DFT results

monoclinic TiTaGe2Si2 (1 0 0) (space group C2, no. 5), film 6.4 angstroms in thickness by PBEsol → WF 4.3 eV
B2 FeRh (space group Pm-3m), (110) surface, 10.5 Å film by PBEsol → WF 4.9 eV
orthorhombic Nb-W compound NbW3 (0 1 0) (space group Cmmm, no. 65), film 9.0 angstroms in thickness by PBE → WF 4.8 eV
SrCaN (space group P2/m), (110) surface, 6.3 Å film by PBEsol → WF 2.4 eV
B2 NiAl (space group Pm-3m), (110) surface, 16.4 Å film by PBEsol → WF 4.8 eV [observed: work function 4.81 eV (CsCl structure (B2), (110) face, photoemission low-energy cutoff)]
MnGa, (110) film, about 9 Å thick ({100} on the underlying cubic axes), with Al for the outermost Ga by LDA → WF 4.6 eV
trigonal manganese zinc selenide (MnZnSe2) (space group P-3m1, no. 164), (10-10) surface, film 6.5 angstroms in thickness by PBEsol → WF 4.9 eV
trigonal Au-Cu compound Au2Cu (0001) (space group P-3m1, no. 164), film 13.2 angstroms in thickness by PBEsol → WF 5.0 eV
orthorhombic CoNiGeSi (0 1 0) (space group Pmc21, no. 26), film 11.6 angstroms in thickness by PBE → WF 4.3 eV
Ag (0 0 1), film 10.4 angstroms in thickness by LDA → WF 4.7 eV [observed: work function 4.64 eV (fcc, single crystal, (001) face)]
trigonal strontium aluminum silicide (SrAl2Si2) (space group P-3m1, no. 164), (11-20) surface, film 6.3 angstroms in thickness by PBEsol → WF 3.8 eV
orthorhombic Au-In compound AuIn4 (1 1 0) (space group Ccce, no. 68), film 8.5 angstroms in thickness by r²SCAN → WF 4.0 eV
TiAl2 (space group Cmmm), (010) surface, 6.0 Å film by PBE → WF 4.2 eV
orthorhombic ordered Cd0.5Zn0.5O (0 1 0) (space group Pmn21, no. 31), film 12.2 angstroms in thickness by LDA → WF 5.8 eV
trigonal Ge2Sn (10-11) (space group P-3m1, no. 164), 3.5 Å film with H-terminated surfaces by PBE → WF 4.5 eV
CuGaAl (space group F-43m), (110) surface, 10.1 Å film by PBEsol → WF 4.6 eV
α-NbPd3 (1 0 0), film 7.8 angstroms in thickness by PBE → WF 4.7 eV
hexagonal Ag-Cd compound AgCd (11-20) (space group P-6m2, no. 187), film 9.0 angstroms in thickness by PBE → WF 4.0 eV
L12 Au3Ag (space group Pm-3m), (111) surface, 9.4 Å film by optB86b-vdW → WF 5.2 eV
AgSe (space group F-43m), (110) surface, 14.8 Å film by PW91 → WF 5.8 eV
TiVO4 (space group Pmn21), (010) surface, 3.7 Å film by PBE → WF 4.8 eV
tetragonal WSi2 (1 1 0), film 11.3 angstroms in thickness by PBE → WF 4.3 eV [observed: WSi2 (I4/mmm): work function 4.62 eV]
cubic Li-Au-Sn compound Li2AuSn (1 1 0) (space group F-43m, no. 216), film 9.1 angstroms in thickness by PBE+D3 → WF 4.0 eV
monoclinic Si5C3Ge2 (1 0 0) (space group C2, no. 5), film 3.8 angstroms in thickness by LDA → WF 5.0 eV
FeSe, As substituting for Se in a sheet, 25% As by PBE (remark: doubtful) → WF 4.4 eV
trigonal Ag-Pd-Sn compound Ag2PdSn (11-20) (space group P3m1, no. 156), film 9.2 angstroms in thickness by r²SCAN → WF 4.3 eV
FeB-type TiSi (0 0 1), film 7.4 angstroms in thickness by rev-vdW-DF2 → WF 4.3 eV
Mo (1 1 1), film 4.5 angstroms in thickness by r²SCAN → WF 3.9 eV [observed: work function 4.55 eV (bcc, single crystal, (111) face)]
tetragonal tungsten ruthenium nitride (WRuN) (space group P4/nmm, no. 129), (1 0 0) surface, film 5.7 angstroms in thickness by r²SCAN (remark: doubtful: the cells may differ in a second way, such as a distortion that only some of them made, so their differences needn't come from the stated change) → WF 5.0 eV
orthorhombic Mn-Co-Pd compound MnCoPd2 (1 1 0) (space group Pmmm, no. 47), film 8.9 angstroms in thickness by revPBE → WF 4.5 eV
monoclinic tantalum rhenium silicide (TaReSi4) (space group C2/m, no. 12), (1 0 0) surface, film 4.0 angstroms in thickness by WC → WF 4.5 eV
C40 CrSi2 (0001), film 8.5 angstroms in thickness by BLYP (remark: doubtful) → WF 3.9 eV [observed: CrSi2 (P6222): work function 3.78 eV]